Computed values

Within DFT-PBEsol, CsCdF₂I [Pmmm] (+1% equibiaxial strain in (001), other strain components zero) is found to have a hole effective mass (harmonic mean over directions) of 0.729 m_e.
Ca₃Mg₃Gd₂ [R-3m] (-1.2% biaxial strain parallel to (0001)) was studied in PET-OMat-S (machine-learned potential), where its strain energy E_s equals 1.954 meV/atom and its average in-plane stress (tensile positive) equals -0.816 GPa.
K2SnBr6 [P21/c] was studied in r2SCAN+rVV10 (remark: doubtful), where its hole effective mass (harmonic mean over directions) equals 4.064 m_e.
Within PBE+U, Eu₂FeC₄ [Ibam] is found to have an E_form of 0.1 eV per atom.
Within DFT-PBEsol, Co₄GeSi [C2/m] (constrained to the Pt₄GeSi lattice) is found to have an average nearest-neighbor distance of 2.432 angstrom and a mean distance between the cobalt site and the 10 closest atoms of 2.727 angstrom.
Within r2SCAN+D3(BJ), LaCuMo₂O₆ [P4/mmm] is found to have a D(E) averaged from about 0.2 eV below to about 0.2 eV above E_F of 0.390 states/eV per atom.
Within DFT-HSE06, aluminium monosulfide [P6₃mc] is found to have a theoretical lowest direct bandgap of 3.219 eV.
Within DFT-PBE, TiIrO4 [Pmmm] (+1% uniaxial strain along [010]) is found to have an a-axis length of 3.076 angstrom, a cell length b of 6.521 angstrom, a c of 6.542 angstrom, a crystal density of 7.695 g/cm3, an average nearest-neighbor distance of 1.985 angstrom and a minimum distance from O to its nearest neighbors of 1.975 angstrom.
GaAlO₃ [R32] (-1.2% biaxial strain parallel to (10-10)) was studied in HSE06@PBE, where its theoretical E_g equals 5.6 eV. Measurements on GaAlO3 (alloy, R-3c) find a band gap of 6.45 eV (film, XPS energy-loss onset).
A nanosheet of platinum(IV) selenide was studied in DFT-PBE, where its wavenumber of the lowest-lying optical phonon at the Brillouin zone centre (negative if imaginary) equals 170.1 cm⁻¹.
InGa₃S₄ [P3m1] (constrained to the InGa₃Se₄ lattice) was studied in HSE06@PBE, where its theoretical E_g equals 1.5 eV.
Within DFT-PBE, MgCdW₂O₆ [R3] is found to have a crystal density of 8.487 g/cm3, an average nearest-neighbor distance of 2.050 angstrom, an a-axis length of 5.030 angstrom, a c of 16.08 angstrom and a mean distance between the tungsten site and the 6 closest atoms of 2.058 angstrom.
In3Cu5O4 [C2/m] (at 5 GPa) was studied in RPBE+D3, where its D(E) averaged from about 0.4 eV below to about 0.4 eV above E_F equals 0.146 states/eV per atom.
Mo6SbS8 [R-3] (+3% biaxial strain in the (0001) plane) was studied in CHGNet 0.3.0 (machine-learned potential), where its average volume per atom equals 20 Å³/atom.
A nanosheet of aluminum chloride oxide was studied in DFT-PBE, where its theoretical lowest direct bandgap equals 6.199 eV.
tungsten(IV) oxide [R3m] was studied in HSEsol, where its theoretical lowest direct bandgap equals 2.170 eV.
W₃MoTe₈ [P-6m2] was studied in DFT-r2SCAN (remark: doubtful), where its hole effective mass (harmonic mean over directions) equals 0.506 m_e.
PbWS₂Se₂ [P2/m] (uniaxial [001] strain of -1.6%) was studied in rev-vdW-DF2 (remark: doubtful), where its D(E) averaged from about 0.2 eV below to about 0.2 eV above E_F equals 0.335 states/eV per atom.
Within r2SCAN+SOC, In₅AlSb₆ [Cm] is found to have an average volume per atom of 34 Å³/atom.
MgCdAlGa₃Se₈ [R3m] was studied in MACE-MPA-0 (machine-learned potential), where its G_Hill equals 19.84 GPa, its polycrystalline Young's modulus (Hill) equals 53.63 GPa, its C11 equals 99.77 GPa, its C12 equals 46.37 GPa, its C13 equals 36.13 GPa and its C33 equals 105.9 GPa.
CaTi₂S₄ [Imma] was studied in DFT-r2SCAN, where its D(E) averaged from about 0.4 eV below to about 0.4 eV above E_F equals 0.404 states/eV per atom, its spin polarization near E_F equals 95.99 % and its maximum site-projected spin moment equals 0.879 μ_B.
Within DFT-r2SCAN, BaTaS3 [P63/mmc] (on the lattice of BaVS3) is found to have a D(E) averaged from about 0.2 eV below to about 0.2 eV above E_F of 0.245 states/eV per atom.
Zr₂NbCN₂ [I4mm] was studied in DFT-PBEsol (remark: doubtful), where its c equals 13.61 angstrom.
Within PBE0@PBE, rock-salt RbI [Fm-3m] (at 3 GPa) is found to have a theoretical lowest direct bandgap of 5.939 eV. In experiments on RbI (rocksalt, Fm-3m) at ambient pressure, the band gap is 6.1 eV.
ZrGe₂O₆ [C222] was studied in rigid-ion Morse (force field) (remark: without LO-TO splitting), where its highest-frequency Γ mode without LO–TO splitting equals 1058 cm⁻¹.
In₄P₂AsSb [P-42m] was studied in PBE0, where its theoretical lowest direct bandgap equals 0.955 eV.
Within DFT-PBE, copper scandium oxide [P-6m2] is found to have a crystal density of 4.647 g/cm3, an average nearest-neighbor distance of 2.123 angstrom, an a-axis length of 3.678 angstrom, a c of 4.286 angstrom and a mean distance between the scandium site and the 4 closest atoms of 2.128 angstrom.
Within MACE-MPA-0 (machine-learned potential), MgSnO₂ [P4/nmm] (remark: doubtful: it includes the strain energy of another functional's geometry) is found to have an E_form of -1.9 eV per atom.
Within DFT-PBE, rutile germanium(IV) oxide is found to have an average volume per atom of 10 Å³/atom. In experiments on GeO2 (P42/mnm), the volume is 9.26 Å³/atom (diffraction).
Within DFT-PBEsol, Mg₃Zn₅O₈ [P3m1] (-1% biaxial strain parallel to (11-20)) is found to have a theoretical lowest direct bandgap of 1.086 eV.
Within DFT-PBEsol, Ru₂NS [Pmm2] is found to have a D(E) averaged from about 0.2 eV below to about 0.2 eV above E_F of 0.566 states/eV per atom and a mean carrier speed at the Fermi energy of 3.478 10⁵ m/s.
CdZnSSe [R3m] was studied in Stillinger-Weber (force field), where its C44 equals 34.42 GPa.